Computed values

At the PET-OMAD-S (machine-learned potential) level, nitinol [P4/nmm] (+3% (001) biaxial strain) shows a volume of 13.5 Å³ per atom. In experiments on unstrained TiNi (P21/m), the volume is 13.69 Å³/atom (diffraction).

According to PET-OMAD-S (machine-learned potential), Ga2BAl3N6 [P31m] (+2% biaxial strain in the (0001) plane) has a volume of 10.1 Å³ per atom.

At the DFT-PBE level, B2 iron monoaluminide (+2% (001) biaxial strain) shows a volume of 12.2 Å³ per atom. Experimentally, unstrained FeAl (Pm-3m) has a volume of 12.32 Å³/atom (diffraction).

According to r2SCAN+rVV10, Sn3Sb4 [P6_3/m] (pressure: 4.5 GPa) has a volume of 25.4 Å³ per atom.

At the DFT-PBE level, K2Sn2AsSb [P3m1] (under uniaxial strain of -2% in the [1-100] direction) shows a volume of 35.0 Å³ per atom.

According to DFT-PBEsol, Sc2InN3 [P-3m1] has a volume of 11.6 Å³ per atom.

At the MEAM (force field) level, 4H-silicon carbide (pressure: 5 GPa) shows a volume of 10.1 Å³ per atom. Experimentally, SiC (R3m) at ambient pressure has a volume of 10.33 Å³/atom (diffraction).

At the DFT-r2SCAN level, CoWP [Pnma] (pressure: 6 GPa) shows a volume of 11.7 Å³ per atom.